crystal & space group & case & expt. & method & remark & result \\
\hline
hexagonal CaCuP & P6$_{3}$/mmc & - & - & WC & doubtful: the average over energy may be far from the value at the Fermi level itself, and can even change the other way & density of states within about 0.4 eV of the Fermi level 0.211 states/eV per atom \\
cubic NaAgO(110) slab & F$\bar{4}$3m & 4.0 Å film & - & PBE & - & mean distance to the nearest neighbour 2.130 Å; distance between the film's outermost nuclei 3.314 Å; shortest distance between two atoms 2.077 Å \\
monoclinic SnSi$_{7}$ & Pm & neutral Si vacancy defect (site 2 of 7), under -1% of biaxial strain in the (001) plane ({10-10} on the underlying hexagonal axes), 32-atom cell, Sn-rich & - & PET-MAD-S 1.6 (machine-learned potential) & - & formation energy 1.92 eV \\
tetragonal CrTiN$_{2}$(110) slab & P4/mmm & 8.3 Å film & - & LDA & - & work function 3.60 eV \\
TaGe2Sb & R3m & - & - & PW91 & doubtful: it includes the strain energy of another functional's geometry & formation energy 0.24 eV per atom \\
Cu & Fm-3m & (111) surface, 4.2 Å film & Cu (Fm-3m): mean surface energy 1.65 J/m² & RPBE & doubtful: it includes the strain energy of another functional's geometry & surface energy 1.04 J/m² \\
orthorhombic PdPtCd$_{4}$Zn$_{2}$ & Pmm2 & neutral Pd antisite on the Zn site (next to 8 Cd, 2 Pt and 2 Zn), 32-atom cell & - & r²SCAN+rVV10 & - & density of states within about 0.4 eV of the Fermi level 0.325 states/eV per atom \\
hexagonal Tl$_{3}$Br$_{2}$I & P$\bar{6}$m2 & neutral O interstitial, 24-atom cell, from the pure elements & - & SCAN & doubtful: it includes the strain energy of another functional's geometry & formation energy 0.36 eV \\
MoSi3C4 & P3m1 & (11-20) surface, 6.2 Å film & - & PBEsol & - & surface energy 2.47 J/m² \\
monoclinic In$_{2}$AlPAs$_{2}$ & Cm & - & - & HSE06@PBE & - & theoretical band gap 1.10 eV \\
ZrTiSnSe$_{6}$ & - & substitutional I on the Se site (next to 2 Sn and 1 Ti) in a sheet, 8.33% I & - & r2SCAN & - & density of states within about 0.4 eV of the Fermi level 0.199 states/eV per atom \\
Fe$_{3}$Ni & - & thin (111)-oriented layer, about 8 Å thick, with Mo for the outermost Fe & - & PBE & - & density of states within about 0.2 eV of the Fermi level 1.126 states/eV per atom; spin polarisation near the Fermi level -6.28 %; largest spin moment on one atom 1.605 μB \\
SnPbSeTe & P4/nmm & (100) surface, 4.4 Å film & - & LAK & - & theoretical band gap 1.25 eV \\
tetragonal rutile VO$_{2}$(100) slab & - & 4.5 Å film & - & vdW-DF2 & doubtful: it includes the strain energy of another functional's geometry & surface energy 0.86 J/m² \\
orthorhombic WMo$_{2}$(001) slab & Fmmm & 20.2 Å film & - & EAM (force field) & - & surface energy 2.06 J/m² \\
corundum V$_{2}$O$_{3}$(0001) slab & R$\bar{3}$c & 9.5 Å film & - & MACE-MPA-0 (machine-learned potential) & - & surface energy 1.30 J/m² \\
1T-SnS$_{2}$ & - & two-dimensional structure, 2 layers & - & r²SCAN+D3(BJ) & - & hole mass (harmonic mean over directions) 0.448 m_e \\
trigonal InBNP(11$\bar{2}$0) slab & P3m1 & 8.4 Å film & - & HSE03 & - & theoretical band gap 0.92 eV \\
L10 FeNi & P4/mmm & - & FeNi (alloy, Fm-3m): ordered moment 2.6 μB (for Fe, neutron diffuse scattering) & rev-vdW-DF2 & - & density of states within about 0.4 eV of the Fermi level 0.846 states/eV per atom; spin polarisation near the Fermi level -23.58 %; largest spin moment on one atom 2.480 μB \\
ZrO2 & P42/nmc & (100) surface, 7.2 Å film & ZrO2 (tetragonal, P42/nmc): mean surface energy 0.9 J/m² (nanostructure, surface enthalpy, nanocrystalline samples, area from XRD crystallite size, oxide melt solution calorimetry) & PBEsol & - & surface energy 1.11 J/m² \\
zincblende GaP(110) slab & - & 7.8 Å film & ionisation energy 6.01 eV ((110) face) & PBEsol+SOC & - & ionization potential 5.42 eV \\
HgZnSiSe4 & I-4 & neutral Hg vacancy, 35-atom cell & - & r²SCAN+rVV10 & doubtful & net spin moment of the cell 1.949 μB \\
orthorhombic HfTi$_{3}$Si$_{8}$ & Amm2 & neutral Ti vacancy defect (site 2 of 2), 36-atom cell, from the pure elements & - & LDA & doubtful: it includes the strain energy of another functional's geometry & formation energy 3.20 eV \\
tetragonal Si$_{2}$CGe & P$\bar{4}$m2 & substitutional Sb on the Ge site, 1 in 8 & - & PBE & - & density of states within about 0.4 eV of the Fermi level 0.158 states/eV per atom \\